DFT results

Compound, Space group, System, Functional, Remark, Result, experiment
Ti5Ge3, P63/mcm, -2% biaxial strain in the (11-20) plane, MACE-MPA-0 (machine-learned potential), -, mean atomic volume 15.8 Å3/atom, unstrained Ti5Ge3 (P63/mcm): volume = 16.06 Å³/atom (diffraction)
Cd4S2SeTe, Cm, "+3% uniaxial strain along [010], other dimensions held", DFT (PBEsol), -, energy relative to the unstrained structure 5.027 meV atom⁻¹; stress along the uniaxial loading direction (positive for tension) 2.147 GPa, -
AgFe5F12, Cmmm, -, DFT (r2SCAN), -, net magnetic moment μ 0.25 μB/atom, -
ScB2N3, R32, -, rVV10, -, volumetric mass density 2.717 g/cc; average nearest-neighbour interatomic distance 1.562 Å; lattice constant a 4.610 Å; length of lattice vector c 21.64 Å; average of the 3 shortest interatomic distances from the Sc site 1.942 Å, -
Al2Cu9Ru, P-3m1, at 5 GPa, DFT (r2SCAN), -, mean density of states in a window of roughly ±0.4 eV centred on EF 0.444 states/eV per atom, -
Ge3Si3N8, R3, -, PET-OMat-S+D3(BJ) (machine-learned potential), without LO-TO splitting, ω_max(Γ) 902 cm-1, -
Si4Ge3Sn, Pm, -0.75% biaxial strain in the (100) plane, PET-MAD-S 1.6 (machine-learned potential), -, mean atomic volume 22.4 Å3/atom, -
Al2GaN3, Cm, +1% uniaxial strain along [100], DFT (PBE), -, longest Al–neighbour distance in the first coordination sphere 1.931 Å; mean transverse normal strain -0.235 %, -
SnGeBi4Se8, -, "sheet, -1.2% biaxial strain in its plane", DFT (r2SCAN), doubtful, IP 5.80 eV, -
NbAgLi2O4, P-6m2, -, DFT (PBEsol), -, lattice constant a 3.502 Å; length of lattice vector c 9.585 Å; volumetric mass density 4.544 g/cc; average nearest-neighbour interatomic distance 1.991 Å; shortest center-to-vertex distance in the O coordination polyhedron 1.895 Å; longest O–neighbour distance in the first coordination sphere 2.089 Å, -
AlInN2, P3m1, -, GLLB-SC, -, theoretical bandgap energy 2.05 eV, "Al0.5In0.5N (alloy, wurtzite, P63mc): optical gap = 2.56 eV (film, sputtered on sapphire, degenerate n-type 10^20-10^21 cm-3, Burstein-Moss shifted)"
NiO (nickel oxide), R-3m, -, DFT (PBEsol), doubtful, hole effective mass (harmonic mean over directions) 0.860 m₀, "NiO (rocksalt, Fm-3m): hole mass = 6 m_e"
SnSi7Ge8, P-4m2, -, PW91, -, hole effective mass (harmonic mean over directions) 0.114 m₀; Hill shear modulus 50.91 GPa; E_Hill 123.0 GPa; stiffness matrix element C11 146.0 GPa; stiffness matrix element C12 19.78 GPa, -
Mn2FeCoNi12, Pmmm, -, PET-OMat-S (machine-learned potential), -, lowest optical phonon frequency at Γ (imaginary shown as negative) 148.5 cm-1, -
ReW2O9, Cmmm, -, PET-OMat-S (machine-learned potential), -, Hill shear modulus 130.5 GPa; E_Hill 327.3 GPa; polycrystalline Poisson's ratio ν (Hill average) 0.254; polycrystalline P-wave velocity 7.616 km s⁻¹; polycrystalline shear wave velocity 4.373 km s⁻¹; θD^el 597.8 K, -
HgCdSSe, R3m, -3% biaxial strain in the (0001) plane, Stillinger-Weber (force field), without LO-TO splitting, ω_max(Γ) 354 cm-1, -
marcasite-type FeSe2, Pnnm, -, DFT-LDA, doubtful, lowest optical phonon frequency at Γ (imaginary shown as negative) 154.9 cm-1, -
Fe6CoPt, P4/mmm, +2% biaxial strain in the (001) plane, PET-OMat-S (machine-learned potential), -, mean atomic volume 12.5 Å3/atom, -
Zn4SeTe3, R3m, +0.75% uniaxial strain along [0001], PET-MAD-S 1.6 (machine-learned potential), -, energy relative to the unstrained structure 0.367 meV atom⁻¹; stress along the uniaxial loading direction (positive for tension) 0.596 GPa, -
Sn2HfGeSi2N8, Pm, -1.6% biaxial strain in the (001) plane, DFT-LDA, doubtful, hole effective mass (harmonic mean over directions) 1.262 m₀, -
TiGeSi, Fdd2, +1.5% uniaxial strain along [010], DFT (r2SCAN), -, mean atomic volume 15.0 Å3/atom, -
LaMn4Al8, I4/mmm, -, DFT (PBE), -, "theoretical band gap on the k-point mesh, which may exceed the true gap (0 if below 0.1 eV) 0.00 eV", -
Sr2AlTaO6 (strontium aluminum tantalate), P4/mmm, +0.5% uniaxial strain along [100], DFT (PBEsol), -, length of lattice vector c 7.782 Å; volumetric mass density 6.623 g/cc; average nearest-neighbour interatomic distance 2.078 Å; shortest center-to-vertex distance in the Sr coordination polyhedron 2.580 Å; longest Sr–neighbour distance in the first coordination sphere 2.962 Å; mean transverse normal strain -0.111 %, -
WSnC2, P3m1, -, MS2, doubtful: it includes the strain energy of another functional's geometry, formation energy per atom 0.89 eV/atom, -
MoSe2 (molybdenum diselenide), -, "sheet, +2.4% uniaxial strain in its plane, at right angles to a shortest lattice vector", DFT-LDA, -, E_vac − E_CBM 3.91 eV, -
TiSnBa2O6, P4/mmm, -1% biaxial strain in the (001) plane, TPSS, -, hole effective mass (harmonic mean over directions) 1.311 m₀, -
Al4C2Ge, R3m, at 2 GPa, revTPSS, -, mean density of states in a window of roughly ±0.2 eV centred on EF 0.265 states/eV per atom, -
germanium-III, -, "+1.5% uniaxial strain along [110], other dimensions held", MACE-MPA-0 (machine-learned potential), -, energy relative to the unstrained structure 1.776 meV atom⁻¹; stress along the uniaxial loading direction (positive for tension) 1.725 GPa, -
stishovite (silica), P4_2/mnm, -, PW91+SOC, -, theoretical bandgap energy 4.87 eV, "optical gap = 8.75 eV (single crystal, 290 K, optical absorption threshold)"
double perovskite BYNO, -, -1.5% uniaxial strain along [111], DFT (PBEsol), -, theoretical bandgap energy 2.97 eV, "unstrained Ba2YNbO6 (Fm-3m): band gap = 3.8 eV (powder, diffuse reflectance)"
zircon (ZrSiO4), -, +1.5% biaxial strain in the (100) plane, PET-OMAD-S+D3(BJ) (machine-learned potential), -, energy relative to the unstrained structure 7.625 meV atom⁻¹; average in-plane stress (tensile positive) 7.332 GPa, -
Pb6OTe5, C2/m, -2.4% biaxial strain in the (001) plane, DFT (PBEsol), -, theoretical bandgap energy 0.47 eV, -